Calculated properties

Na2PtTe2 [Cmc21] by r2SCAN+rVV10, harmonic => min. cell-doubling phonon freq. (r2SCAN, imaginary as negative) 12 cm⁻¹, highest zone-centre mode frequency from r²SCAN, neglecting LO–TO splitting 200 cm⁻¹, softest optical mode frequency at the Γ point (r2SCAN, negative for an unstable mode) 18 cm⁻¹, avg. phonon freq. (DFT, r2SCAN) 117 cm⁻¹, zero-point energy EZP from r2SCAN phonons 21.8 meV/atom, edge wavenumber ratio ν_high/ν_low for the first gap in the r2SCAN lattice vibration spectrum (1 in the absence of a gap) 1
Sr2N [R-3m], (01-18) face by r2SCAN+rVV10 => work function Φ 2.69 eV
BaYCuTe3 [Cmcm] by a fit to the RPA's screening (on r2SCAN's bands) => inverse screening length μ 1.20 Å⁻¹
Rb2S3 [Cmc21] by r2SCAN+rVV10 => V/N 29.5 A^3/atom; vs measured: volume 30.28 Å³/atom (diffraction)
ordered ZnSnAs0.5P1.5 [C2], (210) face by DFT (r2SCAN) => surface energy per unit area 0.82 J/m²
BaIn2Bi [Cmcm] by DFT (LDA) => heat of formation -0.51 eV per atom
TmLu2Fe9 [R-3m] by r2SCAN, from the optical spectrum => free-carrier plasma energy 2.99 eV
AuBr2 [P-1] by r2SCAN+rVV10 => B0 17 GPa
LiMgCr4Se8 [F-43m] by DFT (r2SCAN) => elastic shear modulus 16 GPa, elastic modulus 43 GPa
Zr3InH2 [P4/mmm] by DFT (r2SCAN) => V/N 15.4 A^3/atom
K2ZnSi2O6 [C2221] by r2SCAN+rVV10 => V/N 14.0 A^3/atom; vs measured: volume 14.29 Å³/atom (293 K, diffraction)
Ba4SbCl5 [Immm] by HSEsol (remark: without LO-TO splitting) => ω_max(Γ) 181 cm⁻¹
Zn3BeS4 [I-42m] by DD-r2SCANH with spin-orbit coupling => calculated E_gap 4.60 eV
Bi2Mg4O9 [P-3c1] by an optimally tuned hybrid with spin-orbit coupling => calculated E_gap 3.46 eV
LiNiC3O6 [P-31m] by r2SCAN+U => D_calc 1.70 g cm⁻³, energy relative to competing phases 116 meV/atom
Co2Be3 [Cmcm], (131) face by DFT (r2SCAN) => surface energy per unit area 2.58 J/m²
Y7In3N2 [I4/mmm] by DFT (r2SCAN) => elastic shear modulus 48 GPa, elastic modulus 118 GPa
Ti2Nb5 [I4/mmm] by DFT (r2SCAN) => largest site-resolved magnetic moment 0.72 μB, magnetic polarization J 0.00 T, magnitude of the spin polarization at the Fermi level 0.00 %, energy of the lowest non-ferromagnetic order relative to the ferromagnetic state -16 meV per magnetic atom
Sm3Au3Bi4 [I-43d], (110) face by DFT (r2SCAN) => surface energy per unit area 0.87 J/m²
VMoO5 [P4/n] by Boltzmann equation in r2SCAN+U+rVV10 => relative contribution of phonon coherences to the lattice thermal conductivity at 300 K (BTE, r2SCAN+U) 6.00 %, mean fractional linewidth ⟨Γ/ω⟩ at T = 300 K from the r2SCAN+U phonon Boltzmann equation 1.80 %
Sr2Al6O11 [Pnnm] by hybrid DFT (HSE06) => calculated E_gap 5.93 eV
ordered TlTe0.5S1.5 [Pnma] by hybrid DFT (HSE06) => calculated minimum direct band gap 2.02 eV, calculated E_gap with SO coupling 1.75 eV; vs measured: smallest direct gap 1.61 eV (UV/Vis/NIR absorption)
Sc2SnSb [R-3m] by DFT (r2SCAN) => calculated E_gap 0.00 eV
TlCuZrS3 [Cmcm] by hybrid DFT (HSE06) => calculated minimum direct band gap 1.57 eV